According to r2SCAN+D3(BJ)-ATM, Cu2Ti (#63) has an atomic volume of 12.9 Å^3/atom.
According to mBEEF, the (1 0 0) surface plane of Ir2PdSi2 (#127) (14.0 Å film) (remark: doubtful: it includes the strain energy of another functional's geometry) has an E_surf of 2.19 J/m^2.
According to HISS, the (100) surface of Y4CoAg (C2/c) (8.1 Å film) (remark: doubtful: the cells may differ in a second way, such as a distortion that only some of them made, so their differences needn't come from the stated change) has a work function Φ of 3.19 eV.
According to vdW-DF2, ordered Na0.75Li0.25AuBr2 (#166) (remark: doubtful: it includes the strain energy of another functional's geometry) has a mixing energy relative to LiAuBr2 and NaAuBr2 in the R-3m structure of 2.389 meV per atom.
According to DFT (PBEsol), the (11-20) surface of Cd3Zn2SeTe4 (R3m) (6.6 Å film) has a calculated Eg of 1.54 eV.
At the DFT (PBEsol) level, a neutral Ni monovacancy in CNiTi (#189) (27-atom cell) (remark: doubtful: the average over energy may be far from the value at the Fermi level itself, and can even change the other way) shows a D(E) averaged from about 0.4 eV below to about 0.4 eV above EF of 0.507 states/eV per atom.
At the HSE06 hybrid DFT level, Cu3Sn (P63/mmc) shows a D(E) averaged from about 0.4 eV below to about 0.4 eV above EF of 0.235 states/eV per atom.
At the r2SCAN+SOC level, a Nb substitutional on Ta in HfSi6TaZr (#3) (1 in 4) shows a D(E) averaged from about 0.4 eV below to about 0.4 eV above EF of 0.264 states/eV per atom.
At the MACE-MPA-0 (machine-learned potential) level, Cu2ZnHg3B2Se8 (C2) shows a formation energy of -0.21 eV atom⁻¹.
According to evGW0@PBEsol, Cs3Li2Br5 (Cm) has a calculated largest spacing between adjacent energy levels near the Fermi level of 6.630 eV and a calculated electronic gap between occupied and empty levels of 6.630 eV.
At the DFT-LDA level, the (1 1 0) surface plane of ordered Sr0.5Ca0.5O (#123) (7.4 Å film) shows a calculated minimum direct band gap of 3.121 eV.
According to HSE06 hybrid DFT, the (0 0 1) surface plane of Br4FeTl (#52) (10.1 Å film) (remark: not the ground state) has an ionisation energy of 7.70 eV.
At the r2SCAN meta-GGA level, the (010) surface of La3Al2Sn2 (Immm) (11.4 Å film) shows a mean nearest-neighbour distance of 2.925 Å, a distance between the top and bottom atomic planes of the slab of 9.318 Å and a separation of the closest pair of atoms of 2.522 Å.
According to TASK, neutral antisite Sn on the Ta sublattice (site 2 of 2) in SnTa3 (#123) (32-atom cell) has a D(E) averaged from about 0.4 eV below to about 0.4 eV above EF of 0.526 states/eV per atom.
According to HSEsol, the (11-20) surface plane of Al3As5BGa (#160) (5.8 Å film) has a calculated minimum direct band gap of 0.445 eV.
According to B3LYP, a Re substitutional on vanadium in scheelite-type scandium vanadate (1 in 8) has a calculated largest spacing between adjacent energy levels near the Fermi level of 1.806 eV, a calculated electronic gap between occupied and empty levels of 1.642 eV, a total magnetic moment per cell of 2 μ_B and a maximum local spin moment of 0.931 μ_B. In the lab, undoped ScVO4 (I41/amd) shows an optical gap of 3.49 eV (77 K, lowest band of the luminescence excitation spectrum).
According to N12, the (11-20) surface plane of ordered Cd0.8Hg0.2S0.8Se0.2 (#160) (6.2 Å film) has an ionisation energy of 5.59 eV.
At the PBEsol+DMFT level, MgRhY2 (#123) shows a maximum long-time d-shell magnetic moment in the paramagnetic phase of 0.036 μ_B and an instantaneous d-shell moment (maximum over sites) of 1.200 μ_B.
At the HSE06 hybrid DFT level, a neutral Zn monovacancy (next to 10 Zn) in NiYZn11 (#2) (26-atom cell, from the pure elements) (remark: doubtful: it includes the strain energy of another functional's geometry) shows a ΔEf of 0.72 eV.
At the rMS-RPBEl level, Ag3Pt5 (#38) shows a D(E) averaged from about 0.4 eV below to about 0.4 eV above EF of 0.759 states/eV per atom.
According to r2SCAN+rVV10, a P substitutional on O (site 2 of 4) in Bi2O4Sr (#12) (1 in 16) has a total magnetic moment per cell of 1 μ_B and a maximum local spin moment of 0.524 μ_B.
According to HSE06 hybrid DFT, a Si substitutional on Ga (9-fold site) in Ga4LaPt6 (#187) (1 in 12) has a D(E) averaged from about 0.4 eV below to about 0.4 eV above EF of 0.343 states/eV per atom.
According to DFT (PBEsol), the (0 0 1) surface plane of pyrite-type platinum(IV) oxide (9.8 Å film) has an ionisation energy of 6.45 eV.
According to r2SCAN meta-GGA, a neutral Ba-on-In antisite in Ba9In4N (P-1) (28-atom cell, from the pure elements) has a ΔEf of 1.28 eV.